PrAu3Al7 (R-3c): theory against experiment

### Volume
| source | value | notes |
|---|---|---|
| r2SCAN | 18.31 Å³/atom | calculated |
| lab | 18.10 Å³/atom | diffraction |